Computed values

compound	space group	system	observed	functional	calculated E_gap [eV]
monoclinic SrCa3Ge4	Cm, No. 8	+2% axial strain along [100] at fixed cross-section	-	HSE12s	0.0
LaNaOSe	P4/nmm	on the lattice of LaAgOSe	-	DD-RSH-CAM	4.5
cubic Sr2TiPbO6	Fm-3m, No. 225	-	-	DFT (r2SCAN)	2.4
Y3Zn2Ga	P4/mmm	-	-	TM	0.0
tetragonal AgMg2InO4	I-42m, No. 121	-	-	DFT (LDA)	0.4
NaLi2P	Fm-3m	-	-	GW (G0W0@HSE06)	2.8
ScNbO4	Cmc21	+2.4% biaxial strain in the (001) plane, other dimensions held	unstrained ScNbO4 (monoclinic wolframite-type, P2/c): band gap = 4.8 eV (powder, UV-vis diffuse reflectance)	WC	3.0
Sn3Si2Ge	Imm2	-1% biaxial strain in the (001) plane	-	hybrid DFT (HSE06)	0.7